First-principles data

rock-salt ytterbium monosulfide by BLYP => E_form -2.14 eV/atom; vs measured: formation enthalpy = -97.9 kcal/mol (298 K)
bismuth selenoiodide (Pnma) by PBE0 => unit-cell edge length a 8.802 angstrom, b-axis length 4.227 angstrom, unit-cell parameter c 11.690 angstrom; vs measured: a = 8.707, b = 4.22, c = 10.584 Å (on the paper's own axes)
Ca3Cr2Si3O12 garnet by PBE => isotropic shear modulus 84.8 GPa, isotropic modulus of elasticity E 213 GPa, ν (polycrystalline) 0.253, elastic stiffness coefficient c11 274 GPa, elastic stiffness coefficient c12 77.7 GPa, elastic stiffness coefficient c13 77.7 GPa; vs measured: shear modulus = 92 GPa (uvarovite, garnet, single crystal, 298 K), C11 = 304 GPa (uvarovite, garnet, single crystal, 298 K), C12 = 91 GPa (uvarovite, garnet, single crystal, 298 K)
Au1 I1 Te1 (P2_1/c), on the r2SCAN+rVV10 structure by evGW0 => calculated E_g^dir 1.67 eV; vs measured: optical gap = 0.9 eV (approximate value, spectral reflectance)
ilmenite NiTiO3 (R-3) by B3LYP => highest Γ-point phonon frequency including LO-TO splitting 773 cm⁻¹
cobalt triantimonide (Im-3) by BEEF-vdW => bulk modulus B 77 GPa; vs measured: bulk modulus = 95 GPa (skutterudite (CoAs3 type), powder, high-pressure XRD)
tetragonal CsPb2Br5 by rev-vdW-DF2 => E_form -1.20 eV/atom
Cl1 Na3 O4 W1 (P4/nmm) by r2SCAN0 => calculated energy band gap 7.44 eV
cubic rubidium hexaiodotellurate by optB86b-vdW => calculated E_g^dir 1.46 eV
zinc antimonate (P4_2/mnm) by revPBE+D3 => E_form -1.36 eV/atom
CoGa2O4 (Imma) by PBE0 => ε_∞ 3.88
uranium trisilicide (Pm-3m) by B3LYP => E_form -0.16 eV/atom; vs measured: formation enthalpy = -31.6 kcal/mol (298 K)
o-Fe7C3 (Pnma) by MS2 => unit-cell edge length a 4.490 angstrom, b-axis length 6.817 angstrom, unit-cell parameter c 11.685 angstrom; vs measured: a = 4.537, b = 6.892, c = 11.913 Å (diffraction, on the paper's own axes)
O18 Se5 Sr2 V3 (Pnma) by LAK => unit-cell edge length a 16.929 angstrom, b-axis length 10.718 angstrom, unit-cell parameter c 9.123 angstrom; vs measured: a = 16.921, b = 10.644, c = 9.059 Å (293 K, diffraction, on the paper's own axes)
hexagonal cadmium selenide by vdW-DF-cx (remark: without LO-TO splitting) => ω_max(Γ) 184 cm⁻¹
CdI2-type vanadium dichloride by BEEF-vdW, with its ensemble's spread => E_form -1.38 eV/atom; vs measured: formation enthalpy = -452 kJ/mol (298 K)
rock-salt cobalt monoxide by BLYP (remark: the mean of the levels into which its lower symmetry splits it) => transverse optical phonon frequency at the Γ point 316 cm⁻¹; vs measured: zone-centre TO phonon = 349 cm⁻¹ (infrared)
magnesiochromite (magnesium chromite) by revPBE+D3 => unit-cell edge length a 8.340 angstrom; vs measured: a = 8.32 Å (H1_1 (spinel type), diffraction)
Nb2CAs MAX phase by optB86b-vdW => bulk modulus B 214 GPa; vs measured: bulk modulus = 224 GPa (MAX phase)
B2 MgAg by LAK => elastic stiffness coefficient c33 74.1 GPa, elastic stiffness coefficient c44 45.8 GPa, elastic stiffness coefficient c66 45.8 GPa; vs measured: C44 = 47.55 GPa (beta', single crystal, 300 K)
tetragonal CsO2 (I4/mmm) by optB88-vdW => mean atomic volume 22.9 Å³ per atom; vs measured: volume = 24.55 Å³/atom (diffraction)
β-cadmium diphosphide, on the r2SCAN structure by PBEsol (remark: on the structure from r²SCAN) => ε_∞ 10.2; vs measured: CdP2 (tetragonal): electronic permittivity = 8.1 (single crystal, in the basal plane, 300 K, infrared reflectivity oscillator fit)
paraelectric antimony sulfide iodide (Pnma), on the r2SCAN+rVV10 structure by r2SCAN+rVV10 with independent particles and G0W0's gap => ε_∞ 9.15; vs measured: SbSI (phase not stated): electronic permittivity = 10 (along c, 295 K)
zinc-blende aluminum antimonide by r2SCAN+rVV10 => ε_∞ 10.1; vs measured: electronic permittivity = 10.2 (cubic)